kesterite ZnCu₂SiS₄ (space group I-4)
functional: PET-MAD-S 1.6 (machine-learned potential)
single-crystal elastic constant C44: 46.09 GPa
Poisson's ratio νH in the Hill approximation: 0.319
longitudinal wave velocity of the polycrystalline aggregate: 5.539 km/s
S-wave velocity of the polycrystalline material: 2.857 km/s
θD from the mean sound velocity: 363.9 K

Ag₃NiCo₃Ru (space group P1), P1 chemical order, 53% hetero-pairs
functional: DFT-PBEsol
volume per atom: 13.2 Å³/atom

HgNa₄P₂ (space group R-3m)
functional: MS2
computed minimum vertical band gap: 1.496 eV

ZnCu₂GeSe₄ (space group Aem2)
functional: PET-MAD-S 1.6 (machine-learned potential)
bulk modulus B: 62 GPa

PbBPO5 (space group P3121), at 1.5 GPa
functional: DFT-HSE06
volume per atom: 11.8 Å³/atom
lab value: PbBPO5 (P3121) at ambient pressure: volume 11.55 Å³/atom (diffraction)

WMnSrO₆ (space group P312)
functional: BEEF-vdW
formation enthalpy: -2.36 eV atom⁻¹

Sn₂InNi₄Sb (space group Pmm2)
functional: PET-OMat-S (machine-learned potential)
G_Hill: 36.75 GPa
VRH-averaged elastic modulus E: 98.73 GPa
Poisson's ratio νH in the Hill approximation: 0.343
longitudinal wave velocity of the polycrystalline aggregate: 4.178 km/s
S-wave velocity of the polycrystalline material: 2.041 km/s
θD from the mean sound velocity: 267.2 K

PtZrSe3Te (space group Pm)
functional: MS-B86bl
remark: doubtful: it includes the strain energy of another functional's geometry
formation enthalpy: -0.73 eV atom⁻¹

Ta₂O₅ (space group C2/m)
functional: DFT-HSE06
volume per atom: 18.0 Å³/atom
lab value: Ta2O5 (Pmmm): volume 12.73 Å³/atom (diffraction)

Ir₄Mg₂SrSi₄ (space group I-42m)
functional: PET-MAD-S 1.6 (machine-learned potential)
G_Hill: 67.28 GPa
VRH-averaged elastic modulus E: 174.0 GPa
single-crystal elastic constant C11: 225.2 GPa
single-crystal elastic constant C12: 66.98 GPa
single-crystal elastic constant C13: 108.2 GPa
single-crystal elastic constant C33: 258.2 GPa

Pb₂Ir₃Co₃Ca₄ (space group R-3m)
functional: vdW-DF
density of states within about 0.4 eV of the Fermi energy: 1.016 states/eV per atom
spin polarization near the Fermi level: -36.12 %
largest single-site spin moment (m_max): 1.367 Bohr magnetons

InLaS₂ (space group R-3m)
functional: DFT-PBEsol
bulk modulus B: 44 GPa

Al₅AgCu₄ (space group P4/mmm), uniaxially strained by +2.4% along [110], zero transverse strain
functional: DFT-HSE06
density of states within about 0.2 eV of the Fermi energy: 0.258 states/eV per atom
ΔE vs. the undeformed cell: 5.170 meV per atom
uniaxial normal stress (compression negative): 4.654 GPa

Re₃P (space group I-4)
functional: DFT-PBEsol
formation enthalpy: -0.09 eV atom⁻¹

Ga₂Mn (space group P4/mmm)
functional: DFT-r2SCAN
single-crystal elastic constant C12: -7.93 GPa
single-crystal elastic constant C13: 48.88 GPa
single-crystal elastic constant C33: 274.7 GPa
single-crystal elastic constant C44: 54.59 GPa
largest single-site spin moment (m_max): 2.512 Bohr magnetons
Poisson's ratio νH in the Hill approximation: 0.241

PuGa2 (space group P6/mmm), +2.25% biaxial strain in the (11-20) plane
functional: PBEsol+SOC
magnetic moment per atom: 1.66 μB/atom